Task: estimate the DFT-r2SCAN result for La2TeO6 (lanthanum orthotellurate) (space group P2_12_12_1).
Answer: √⟨u_a²⟩ of La at 298 K 0.072 Å, rms vibrational amplitude of La in the b direction at 298 K 0.073 Å, √⟨u_c²⟩ of La at 298 K 0.072 Å, √⟨u_a²⟩ of Te at 298 K 0.060 Å, rms vibrational amplitude of Te in the b direction at 298 K 0.064 Å and √⟨u_c²⟩ of Te at 298 K 0.064 Å

Q: What does DFT-r2SCAN give for Be2SnSiAs4 (space group I-4) (at 300 K)?
A: The lattice heat conductivity is 35 W m-1 K-1, the κL (isotopically pure) is 37 W m-1 K-1, the κ_lat (grain size 100 nm) is 11 W m-1 K-1, the lattice component of thermal diffusivity is 20 mm²/s, the volumetric specific heat at constant volume is 1.71 MJ/(m³ K) and the heat-capacity-weighted relative anharmonic linewidth (% of phonon frequency) is 0.34.

Task: estimate the DFT-r2SCAN result for LiSr4Si4N8F (space group P4nc) (at 600 K).
Answer: median MFP of heat-carrying phonons 29 nm, median vg of heat-carrying phonons 3.8 km s⁻¹ and median phonon lifetime (heat-carrying modes) 5.6 ps

Task: estimate the DFT-r2SCAN result for tetragonal CuRh2O4.
Answer: cell volume per atom 11 A^3/atom
When CuRh2O4 (I41/amd) is measured, the volume is 10.76 Å³/atom (295 K, diffraction).